Simulation summary

compound  symmetry  case  functional  result  measured
RbCu₂VS₄  Ama2  O dopant on a S site (O_{S}) (next to 2 Cu and 1 V), substitution level 1/16  HSE06  lattice parameter along the a axis 7.546 Å; unit-cell parameter b 18.57 Å; c-axis lattice parameter 5.429 Å; average distance from the impurity site to the 3 nearest atoms 2.041 Å; per-atom volume change ΔV/V_0 -0.163 %  -
orthorhombic LaS₂  -  Se dopant on a S site (Se_{S}) (site 2 of 3), substitution level 1/32  r2SCAN  lattice parameter along the a axis 8.202 Å; unit-cell parameter b 16.46 Å; c-axis lattice parameter 4.164 Å; average nearest-neighbor distance at the doped site 2.263 Å; per-atom volume change ΔV/V_0 0.395 %  -
SrSnF₆  P312  -  HSE06  lattice parameter along the a axis 5.549 Å; c-axis lattice parameter 5.306 Å; density ρ 3.759 g/cm³; mean nearest-neighbour (NN) spacing 2.034 Å; mean interatomic distance between tin and its 6 nearest neighbouring atoms 1.976 Å  -
Au₇Al₃  P6₃mc  Hg dopant on an Al site (Hg_{Al}), substitution level 1/12  r2SCAN  lattice parameter along the a axis 8.290 Å; c-axis lattice parameter 5.911 Å; average distance from the impurity site to the 8 nearest atoms 2.864 Å; per-atom volume change ΔV/V_0 0.786 %  -
Ni4AlGe  Pmc21  Tl substituting for Al, 1 in 4  r2SCAN  lattice parameter along the a axis 3.804 Å; unit-cell parameter b 7.367 Å; c-axis lattice parameter 5.030 Å; average distance from the impurity site to the 10 nearest atoms 2.595 Å; per-atom volume change ΔV/V_0 3.686 %  -
KMo₆S₈  R-3  Cl dopant on a S site (Cl_{S}) (3-fold site), substitution level 1/16  r2SCAN  lattice parameter along the a axis 9.372 Å; c-axis lattice parameter 11.69 Å; average distance from the impurity site to the 3 nearest atoms 2.473 Å; per-atom volume change ΔV/V_0 0.506 %  -
Y₂MnAuC  P4/mmm  -  r2SCAN  lattice parameter along the a axis 4.952 Å; c-axis lattice parameter 3.902 Å  -
Cd2Zn4S3Se3  Pm  In substituting for Zn (site 1 of 4), 1 in 8  r2SCAN  lattice parameter along the a axis 7.109 Å; unit-cell parameter b 4.033 Å; c-axis lattice parameter 9.978 Å; average distance from the impurity site to the 4 nearest atoms 2.626 Å; per-atom volume change ΔV/V_0 3.837 %  -
MgFe₆P₄  P-6m2  -  PBEsol  lattice parameter along the a axis 6.505 Å; c-axis lattice parameter 3.319 Å  -
PtOF₂  Pca2₁  -  HSE06+D3  lattice parameter along the a axis 4.907 Å; unit-cell parameter b 7.578 Å; c-axis lattice parameter 4.943 Å; density ρ 8.999 g/cm³; mean nearest-neighbour (NN) spacing 1.930 Å; mean interlayer distance 7.578 Å  -
AgCu2PS4  Pmn21  -  r2SCAN  lattice parameter along the a axis 7.630 Å; unit-cell parameter b 6.270 Å; c-axis lattice parameter 6.175 Å  a = 7.632, b = 6.292, c = 6.176 Å (single crystal, 293 K, single-crystal X-ray diffraction, on the paper's own axes)
ScZr₃In₃  P6₃/m  -  r2SCAN  lattice parameter along the a axis 8.619 Å; c-axis lattice parameter 4.949 Å; density ρ 6.917 g/cm³; mean nearest-neighbour (NN) spacing 2.981 Å; min. internuclear distance 2.951 Å  -